- gaseous Ta(NtBu)Et3: PBE0-D3(BJ) molecular dipole 0.82 D, orbital energy of the HOMO -6.66 eV, computed E_LUMO − E_HOMO 5.91 eV, zero point energy 831.7 kJ/mol, entropy at 298 K and standard pressure 612 J/(mol K), harmonic wavenumber of the most intense infrared absorption 1353 cm⁻¹
- orthorhombic IrSi(001) (#62), outer planes as cut: Si/Si/Ir/Ir at depths of 0.0/0.8/1.7/2.3 Å, axes: 5.6 × 3.3 × 6.3 Å: r2SCAN+rVV10//rev-vdW-DF2 (remark: not checked against measurements) work function 5.01 eV; vs measured: IrSi (Pnma): work function = 5.08 eV (photoemission in UHV)
- argon–thallium neutral-atom pair in isolation, lowest potential curve found, separated-atom asymptote set to zero: scalar-relativistic r2SCAN (remark: not checked against measurements; lacks spin-orbit coupling, which matters here) energy relative to the separated atoms at R = 1.6 Å 18.50 eV, energy relative to the separated atoms at R = 1.8 Å 9.198 eV, energy relative to the separated atoms at R = 2 Å 4.600 eV, energy relative to the separated atoms at R = 2.2 Å 2.281 eV, energy relative to the separated atoms at R = 2.4 Å 1.100 eV, energy relative to the separated atoms at R = 2.6 Å 0.503 eV
- W_3 on θ-TaN(0001) terminated by 1 ML NH at the next N sites, most stable horizontal arrangement: DFT (PBEsol) (remark: an idealized termination) shortest W-W internuclear distance in the cluster 2.29 Å, nearest-neighbour distance to surface N 2.03 Å, net atomic charge summed over the cluster, Bader method 1.58 e, cluster net spin magnetic moment from Hirshfeld analysis 1.8 μ_B, cluster/support interaction energy with the isolated cluster kept at its adsorbed geometry (positive for attraction) 3.87 eV
- the aqueous cleavage of the Si-Si bond of Si(SiH3)(OH)2-SiH3 (a cluster model of silicon) by HF, 3 further explicit waters, etchant at 1 mol/L, associative path: r2SCAN-D4/SMD//B3LYP-D4 (remark: this method missed its lab check) Gibbs free energy of the reactant complex relative to the separated reactants at 25 °C 14.6 kJ/mol, Gibbs free energy of the first transition state (Si-F bond formation and 2 H transfers) relative to the separated reactants at 25 °C 48.1 kJ/mol, free energy of the adduct intermediate relative to the isolated reactants at 25 °C 33.2 kJ/mol, G(TS2) − G(separated reactants) for Si–Si breaking with 2 H transfers at 25 °C 69.5 kJ/mol, relative Gibbs energy of the post-reaction complex (25 °C, separated reactants as zero) -107.7 kJ/mol
- gas-phase dissociation AlCpCl2⁺ → AlCpCl⁺ + Cl: ωB97M-V//ωB97X-D3(BJ) (remark: not checked against measurements) energy of dissociation at 0 K 1.78 eV
- gas-phase ion-pair formation e⁻ + InH3(NMe3) → InH2(NMe3)⁺ + H⁻ + e⁻: B2GP-PLYP-D3(BJ)//ωB97X-D3(BJ) (remark: not checked against measurements) thermochemical onset at 0 K 7.95 eV
- gas-phase reaction RhI → Rh + I: PBE0-D3(BJ) (remark: spin-orbit coupling is treated only roughly) Rh-L bond length in the reactant (L = leaving ligand, bound through I) 2.549 Å, total WMBO to the leaving ligand 0.87, reciprocal of the compliance constant of the bond that breaks 155 N/m, QTAIM charge of the leaving ligand in the reactant -0.39 e, vertical electronic dissociation energy (unrelaxed fragments) 315 kJ/mol
- beta-Ga2O3, oxygen vacancy defect neighboring a nitrogen dopant on an oxygen site, charge 0, spin 1/2, on the O site with 3 Ga at a mean 1.91 Å and the O site with 4 Ga at a mean 2.01 Å, about Cs symmetry, nucleus: O with 3 Ga at 1.84 to 1.96 Å, 3.52 Å from the atom with the most spin, mean of 2 alike: r2SCAN on HSE06 geometries (remark: this charge is never the stable one; in a test radical the isotropic part was over 25% off the all-electron value) ¹⁷O isotropic hyperfine coupling constant -12.7 MHz, anisotropic part b of the ¹⁷O hyperfine interaction (A∥ = a_iso + 2b) -1.90 MHz
- the reaction RhCl(CO)2* + Si* → Rh(CO)2* + SiCl* on Rh(111): RPBE//rev-vdW-DF2 ΔE‡ from the separately adsorbed reactants 0.31 eV
- gas-phase reaction MoH2Cp2 → MoCp2 + H2: transition-state theory on r2SCAN-D4//ωB97M-V with Lindemann falloff (remark: the same calculation in ωB97M-V missed its lab check on main-group rates; a bond opens before this saddle, over an unknown barrier; the products need a change of spin) lg(k_upper / s⁻¹) at 300 °C, 100 Pa of N2 0.7
- adsorbate-free Cu(111), Si atom (bonded to 2 H, and to 3 Cu of the surface) of intact adsorbed Si3H8, adsorbed at an areal density of 1.14/nm²: r2SCAN+rVV10 (remark: partly dissociated, with a bond stretched by over 18%) shortest Si–H bond length 1.49 Å, longest Si-H bond distance 1.60 Å, minimum Si–Cu bond distance to the substrate 2.28 Å, d_max(Si–Cu_surf) 2.33 Å, height relative to the topmost heavy atom of the surface before adsorption 1.8 Å
- gas-phase DI channel e⁻ + ScCl2 → 2e⁻ + ScCl⁺ + Cl: r2SCAN-D4//ωB97X-D3(BJ) (remark: not checked against measurements) thermochemical onset at 0 K 11.58 eV
- amorphous SiO2 surface with 4.1 OH groups per nm², band of the antisymmetric Si-H stretch of SiH3 bonded to O (one mode per cell) at the reacting site before the step O-H* + O-SiH3* → (O)2SiH2* + H2 (earlier: SiH3(NiPr2) binds at O-H and loses NiPr2 as HNiPr2), 1.5 nm² per periodic cell: rev-vdW-DF2 (remark: not checked against measurements; one small patch, and a learned potential made the glass) IR intensity per cell with the field normal to the surface 37 km/mol
- solution-phase reaction H2O2 + SiH2(OH)(SiH3) → H2O + SiH2(OH)(OSiH3) (solvent: water), pure water as a continuum only, non-dissociated solutes at 1 mol/L: ωB97M-V/C-PCM//B3LYP-D4 (remark: checked against only a few measurements) ΔG of reaction (25 °C) -539.2 kJ/mol
- gaseous PH(OMe), name: hydrido(methoxo)phosphorus: ωB97M-V without VV10//ωB97X-D3(BJ) μ_tot 1.19 D
- amorphous In-Ga-Zn oxide (In:Ga:Zn = 2:2:1), Ga atom (bonded to 4 O at 1.84 to 1.91 Å), defect-free, quenched sample 2: r2SCAN meta-GGA (remark: such values missed their lab check; a learned potential made the glass) gallium-71 quadrupolar coupling C_Q 15.8 MHz, electric field gradient asymmetry parameter 0.67
- the gas-phase reaction ZrCp(NEtMe)3 → ZrCp(NEtMe)2 + NEtMe: a collision-limit estimate on PBE0-D3(BJ) (remark: not checked against measurements) log10 of an upper bound on the high-pressure rate constant in s⁻¹ at 200 °C -15.5, log10 of an upper bound on the high-pressure rate constant in s⁻¹ at 300 °C -9.3, log10 of an upper bound on the high-pressure rate constant in s⁻¹ at 400 °C -4.9
- clean molybdenum (110) surface, reaction MoO2(acac)2 → C10H13MoO6* + H* (by C-H scission; MoO2(acac)2 = bis(acetylacetonato)dioxomolybdenum) at a full inhibitor layer of butanethiol (bound by BuSH → C4H9S* + ½ H2; 5.9 per nm²), less one molecule per cell,, lateral cell area 1.54 nm², under 10 Pa of gas: transition-state theory on r2SCAN+rVV10 (remark: not checked against measurements; a product has no bond to the surface, and might desorb; an unconfirmed saddle; assumes that the H is carried off; with estimated vibrations) log10 of the net turnover frequency in s⁻¹ at 150 °C, neglecting competing reactions -11.5, log10 of the net turnover frequency in s⁻¹ at 250 °C, neglecting competing reactions -10.3, log10 of the net turnover frequency in s⁻¹ at 350 °C, neglecting competing reactions -9.5
- gaseous TaCl3I⁻, triplet, anion of: trichloroiodotantalum: ωB97X-D3(BJ) ZPE 0.094 eV, smallest harmonic wavenumber 32 cm⁻¹, highest harmonic frequency ω_max 343 cm⁻¹
- the reaction cyclo[CH(SiI2)CHCHCHCH]* → cyclo[CH(SiI)CHCHCHCH]* + I* on Si-terminated NbSi2(10-12): r2SCAN+rVV10//rev-vdW-DF2 (remark: the same calculation in rev-vdW-DF2 missed its lab check; a bond is so stretched that an adsorbate may be little more than its pieces) activation energy (E_a) relative to the adsorbed reactant state 0.18 eV
- clean (0001) surface of ruthenium, one impact of a neutral 25 eV Cl atom, incidence: normal, aim offset: 0.1 Å from the highest Ru, impact parameters: 0.10 Å (Ru, top) and 1.48 Å (Ru, 2.0 Å below top), slab: 0 K: r2SCAN molecular dynamics (remark: one trajectory, not a mean) end-of-run kinetic energy of the non-escaping atoms at t = 141 fs 5.94 eV, end-of-run PE gain (after 141 fs) 12.55 eV, accumulated damping loss E_damp to the surrounding solid at the last time step (t = 141 fs) 1.09 eV
- hexagonal LaRu3B2 (#191), r2SCAN-optimized geometry: r2SCAN + spin-orbit coupling + Boltzmann transport with a constant mean free path (remark: the same calculation in r2SCAN missed its lab check) n_H(295 K) from the magnitude of the mean Hall coefficient 8.35 ×10²² cm⁻³, μ_Hall/ℓ (T = 295 K, MFP ℓ in nm) 0.680 cm² V⁻¹ s⁻¹
- unsupported 5-cation-layer (111) slab cleaved from ferroelectric o-ZrO2 (Pca21), P ∥ c, 4 H2O(ads) per face, 46 Å² cell: r2SCAN on r2SCAN+rVV10 geometries (remark: not checked against measurements; some molecules are loosely bound and turn easily; sensitive to the arrangement of H) vacuum level of the positively polarized surface relative to the negatively polarized surface -3.08 eV
- gaseous IrCl(CO)2⁻, doublet, anion of: dicarbonylchloroiridium: ωB97X-D3(BJ) internuclear separation R(Ir–Cl) 2.364 Å, center–ligand internuclear distance R(Ir–C) 1.830 Å, θ_C-Ir-C 95 degrees, minimum bond angle θ(C–Ir–Cl) 121 degrees, θ_max(C–Ir–Cl) 144 degrees
- zinc-blende InP (#216), beryllium dopant on an indium site: HSE06 hybrid DFT (remark: not checked against measurements) highest thermodynamically stable charge state 0.00 e, lowest charge state that is stable -1 e
- MoOCl2 bound to the silicon-terminated (10-11) face of hexagonal-phase MoSi2: detailed balance with unit sticking on RPBE//rev-vdW-DF2 (remark: the same calculation in rev-vdW-DF2 missed its lab check on binding energies) log10 of the desorption rate constant in s⁻¹ at 200 °C -8.6, log10 of the desorption rate constant in s⁻¹ at 300 °C -3.8, log10 of the desorption rate constant in s⁻¹ at 400 °C -0.5
- entrance-channel complex of the protolysis Zn(C2H5)2(g) + CH3CH(CH3)OH(g) → Zn(CH3CH(CH3)O)(C2H5)(g) + C2H6(g), multiplicity: singlet: ωB97X-D3(BJ) r(Zn–C) of the scissile bond 1.97 Å, MBO of the Zn–C bond that breaks in the reaction 0.95, r(H–O) of the scissile bond 0.97 Å, MBO of the H–O bond that breaks in the reaction 0.95, r(Zn–O) for the bond made in the reaction 2.35 Å, Zn-O Mayer bond order (bond formed by the reaction) 0.14
- solid-phase Ga(C7H13N)Cl2H (with C7H13N given by the SMILES C1CN2CCC1CC2), molecular crystal, space group Pbcm, 4 formula units per primitive cell: PBE0-D4//rev-vdW-DF2 (remark: the same calculation in rev-vdW-DF2 missed its lab check on differences between like compounds; melting and decomposition are ignored; this method overstates metal-organics' vapor pressures, on average over tenfold) base-10 logarithm of the vapor pressure in Pa at 25 °C -2.8, base-10 logarithm of the vapor pressure in Pa at 100 °C 0.7, base-10 logarithm of the vapor pressure in Pa at 150 °C 2.4, base-10 logarithm of the vapor pressure in Pa at 200 °C 3.7, T_sub at a vapor pressure of 1 Torr 414 K
- gaseous GeO, name: germanium monoxide: ωB97X-D3(BJ) internuclear separation R(Ge–O) 1.619 Å
- nitrogen-on-oxygen substitutional defect in InGaZnO4 (amorphous, 270 K/ps cooling), O site originally coordinated by two Ga at 1.83 and 1.99 Å and two In at 2.21 and 2.45 Å: DD-PBE0 (remark: a learned potential made the glass; not checked against measurements, and a related check on crystals missed; one site in one model; may include the glass's own relaxation) (+/-) charge transition level below the CBM 1.48 eV, (+/-) charge transition level above the VBM 1.81 eV
- a rearranged form of bare β-Si3N4(0001), after replacing 2.0 N per nm² by 3 F each, 1.50 nm² cell: HSE06//r2SCAN+rVV10 (remark: a rebuilt layer, which a real surface needn't reach) change in vacuum level on surface modification, aligned to the potential in the slab interior 0.81 eV